{"compound": "ZrHf4C2N3", "space_group": "Imm2, orthorhombic", "system": "(001) plane strained biaxially by -1.5%", "method": "PET-OMat-S (machine-learned potential)", "mean atomic volume [Å3/atom]": 12}
{"compound": "CdHgZn2S4", "space_group": "Cm", "system": "at 6 GPa", "method": "Stillinger-Weber (force field)", "mean atomic volume [Å3/atom]": 21}
{"compound": "WNb7CN5", "space_group": "Amm2, orthorhombic", "method": "DFT-PBE", "mean atomic volume [Å3/atom]": 12}
{"compound": "Sn4Pt", "space_group": "Ccce, orthorhombic", "system": "(001) plane strained biaxially by +0.75%", "method": "DFT (LDA)", "mean atomic volume [Å3/atom]": 23, "experiment": "unstrained Sn4Pt (Ccce): volume = 23.39 Å³/atom (diffraction)"}
{"compound": "NbPBr", "space_group": "P3m1, trigonal", "method": "rev-vdW-DF2", "mean atomic volume [Å3/atom]": 21}
{"compound": "Ni8PtFe3", "space_group": "Pmmm, orthorhombic", "system": "(001) plane strained biaxially by +1.5%", "method": "DFT-PBEsol", "mean atomic volume [Å3/atom]": 11}
{"compound": "ordered Nb0.8Ta0.2N", "space_group": "I4/mmm, tetragonal", "method": "DFT-PBE", "mean atomic volume [Å3/atom]": 11}
{"compound": "fluorite ZrO2", "system": "at a pressure of 4 GPa", "method": "DFT-PBE", "mean atomic volume [Å3/atom]": 11, "experiment": "ZrO2 (Fm-3m) at ambient pressure: volume = 11.34 Å³/atom (diffraction)"}
{"compound": "TaSi2C3", "space_group": "P3m1, trigonal", "system": "(0001) plane strained biaxially by +1%", "method": "PET-OMat-S (machine-learned potential)", "mean atomic volume [Å3/atom]": 12}
{"compound": "ZnCdSeTe", "space_group": "P3m1, trigonal", "method": "Stillinger-Weber (force field)", "mean atomic volume [Å3/atom]": 28}
{"compound": "ReVSr2S6", "space_group": "Fm-3m, cubic", "method": "DFT-PBEsol", "mean atomic volume [Å3/atom]": 20}
{"compound": "Si4C3Ge", "space_group": "Pmm2, orthorhombic", "system": "at a pressure of 8 GPa", "method": "GFN1-xTB (tight binding)", "mean atomic volume [Å3/atom]": 14}
{"compound": "Ti2SiGeO8", "space_group": "Immm", "system": "+0.5% biaxial strain in the (001) plane", "method": "PET-MAD-S 1.6 (machine-learned potential)", "mean atomic volume [Å3/atom]": 10}
{"compound": "NiCoSi4", "space_group": "R-3m, rhombohedral", "system": "(10-10) plane strained biaxially by +2%", "method": "GFN1-xTB (tight binding)", "mean atomic volume [Å3/atom]": 14}
{"compound": "Ni2Co4Fe3Si3", "space_group": "P-3m1, trigonal", "method": "PET-OMat-S (machine-learned potential)", "mean atomic volume [Å3/atom]": 11}
{"compound": "CuCs3O", "space_group": "P63/mmc, hexagonal", "system": "under uniaxial strain of +1% in the [1-100] direction", "method": "PBE+D3(BJ)", "mean atomic volume [Å3/atom]": 37}
{"compound": "Ta2Co", "space_group": "Fm-3m, cubic", "method": "EAM (force field)", "mean atomic volume [Å3/atom]": 17, "experiment": "Ta2Co (I4/mcm): volume = 15.49 Å³/atom (diffraction)"}
{"compound": "Y3In5N8", "space_group": "Cmm2", "system": "+2.4% biaxial strain in the (001) plane", "method": "DFT (LDA)", "mean atomic volume [Å3/atom]": 13}
{"compound": "InNb4C3", "space_group": "P63/mmc, hexagonal", "system": "under uniaxial strain of +1.6% in the [0001] direction", "method": "DFT-PBEsol", "mean atomic volume [Å3/atom]": 13}
{"compound": "SrFeO2", "space_group": "P4/mmm", "system": "spins ferromagnetic", "method": "WC", "remark": "doubtful", "mean atomic volume [Å3/atom]": 13, "experiment": "SrFeO2 (P4/mmm): volume = 13.84 Å³/atom (diffraction)"}
{"compound": "ordered Sc0.5Al0.5N", "space_group": "R-3m, rhombohedral", "method": "DFT (LDA)", "mean atomic volume [Å3/atom]": 10}
{"compound": "rock-salt YS", "space_group": "Fm-3m, cubic", "method": "DFT-PBE", "mean atomic volume [Å3/atom]": 21, "experiment": "volume = 20.65 Å³/atom (diffraction)"}
{"compound": "Ni6Pd3Fe2Mn", "space_group": "Pmm2, orthorhombic", "method": "PET-OMat-S (machine-learned potential)", "mean atomic volume [Å3/atom]": 12}
{"compound": "Al4C2Ge", "space_group": "R3m, rhombohedral", "system": "at a pressure of 3 GPa", "method": "PET-OMAD-S (machine-learned potential)", "mean atomic volume [Å3/atom]": 14}
{"compound": "K2Sb4S7", "space_group": "C2/c, monoclinic", "method": "PET-OMAD-S (machine-learned potential)", "mean atomic volume [Å3/atom]": 26, "experiment": "volume = 27.20 Å³/atom (diffraction)"}
{"compound": "GaAlSb2", "space_group": "C2/m", "method": "DFT (LDA)", "mean atomic volume [Å3/atom]": 23}
{"compound": "TiP", "space_group": "P-6m2, hexagonal", "method": "MACE-MPA-0 (machine-learned potential)", "mean atomic volume [Å3/atom]": 16}
{"compound": "In3Ru", "space_group": "P42/mnm, tetragonal", "system": "under uniaxial strain of +3% in the [001] direction", "method": "DFT-PBEsol", "mean atomic volume [Å3/atom]": 22}
{"compound": "BaK3Se2Br", "space_group": "P4/mmm, tetragonal", "method": "DFT-PBEsol", "mean atomic volume [Å3/atom]": 39}
{"compound": "Ag5Ir5YNa", "space_group": "Cmm2, orthorhombic", "method": "DFT-PBEsol", "mean atomic volume [Å3/atom]": 18}
{"compound": "Ni2PtCoFe4", "space_group": "P4mm, tetragonal", "method": "DFT-PBE", "mean atomic volume [Å3/atom]": 12}
{"compound": "TiMg4SiO8", "space_group": "P3m1, trigonal", "method": "PET-OMat-S (machine-learned potential)", "mean atomic volume [Å3/atom]": 11}